Calculated properties

r²SCAN run on CoAuSe2 (R-3m, rhombohedral) (remark: has imaginary modes; without LO-TO splitting) finished: maximum zone-center phonon frequency (no LO-TO splitting) = 321 cm-1
r²SCAN run on PdAs2 (palladium diarsenide) (C2/c, monoclinic), for T = 300 K finished: wavenumber below which modes carry 50% of the heat in a polycrystal with 100 nm grains = 78 cm-1, wavenumber below which modes carry 90% of the heat in a polycrystal with 100 nm grains = 173 cm-1
r²SCAN run on LaAuSb2 (P4/nmm, tetragonal) finished: electrical resistivity at 300 K = 36 μΩ·cm
r²SCAN+U+rVV10 run on MnRe2O8 (manganese perrhenate) (C2/m, monoclinic) finished: wavenumber shift per unit pressure of the highest-lying mode = -0.7 cm-1/GPa, mode Grüneisen parameter γ(ω_max) = -0.01, smallest Gruneisen parameter of phonon modes at 50 cm-1 and above = -0.41, B0 = 16 GPa
HSE06 + spin-orbit coupling run on BaAs2P (C2/m, monoclinic) finished: intrinsic thermopower at 600 K = -150 μV/K, intrinsic thermopower at 900 K = -175 μV/K
r²SCAN run on Fe2VAl (Fm-3m, cubic), for T = 300 K finished: κL = 90 W/m·K, lattice thermal conductivity κ_pure of isotopically pure material = 97 W/m·K, lattice thermal conductivity at a crystallite size of 100 nm = 48 W/m·K, phonon thermal diffusivity = 29 mm²/s, volumetric heat capacity at constant volume = 3.10 MJ/(m³ K), anharmonic phonon linewidth as a percentage of phonon frequency (weighted by heat capacity) = 0.16 [experimental value: thermal conductivity = 26 W/(m K) (polycrystal, 300 K, less the electrons' part, laser flash and 3-omega)]
r²SCAN run on CaY4S7 (Cm, monoclinic) finished: calcium phonon band centre = 196 cm-1, yttrium phonon band centre = 141 cm-1, sulfur phonon band centre = 226 cm-1
r²SCAN + spin-orbit coupling run on BaAgRhF6 (P312, trigonal), mobile holes (h⁺) (remark: The holes are so heavy that they may hop rather than move in bands, which the calculation assumes) finished: Seebeck coefficient S at T = 300 K and doping concentration 1e+18 cm⁻³ = 832 μV/K, Seebeck coefficient S at T = 300 K and doping concentration 1e+19 cm⁻³ = 633 μV/K, Seebeck coefficient S at T = 300 K and doping concentration 1e+20 cm⁻³ = 434 μV/K, Seebeck coefficient S at T = 300 K and doping concentration 1e+21 cm⁻³ = 233 μV/K
r²SCAN+U and HSE06 run on HfVO4 (P2/c, monoclinic) finished: clamped-ion dielectric permittivity ε(∞) = 5.36, ε_ion = 17.9, refraction index = 2.31, birefringence δ = 0.150, normal-incidence reflectance below the band gap = 0.157, electronic part of the polarisability (αel) = 8.72 Å³ per formula unit
r²SCAN run on LiNbO3-type ZnTiO3 (R3c) finished: wavenumber of the most intense Raman band = 580 cm-1, percent area of the most intense Raman band = 26, Raman scattering efficiency of the most intense mode = 1200 ×10⁻⁹ per cm per sr, spectrally integrated Raman efficiency (all bands) = 4500 ×10⁻⁹ per cm per sr, average electronic permittivity εel = 5.52
r²SCAN run on CoGa2S4 (I-4), at 300 K finished: median MFP of heat-carrying phonons = 160 nm, thermal-conductivity-weighted median phonon group velocity = 2.8 km s⁻¹, median relaxation time of heat-carrying phonons = 48 ps
r²SCAN run on Sr3ScRhO6 (R-3c, rhombohedral), for T = 600 K finished: wavenumber below which modes carry 50% of the heat in a polycrystal with 100 nm grains = 94 cm-1, wavenumber below which modes carry 90% of the heat in a polycrystal with 100 nm grains = 290 cm-1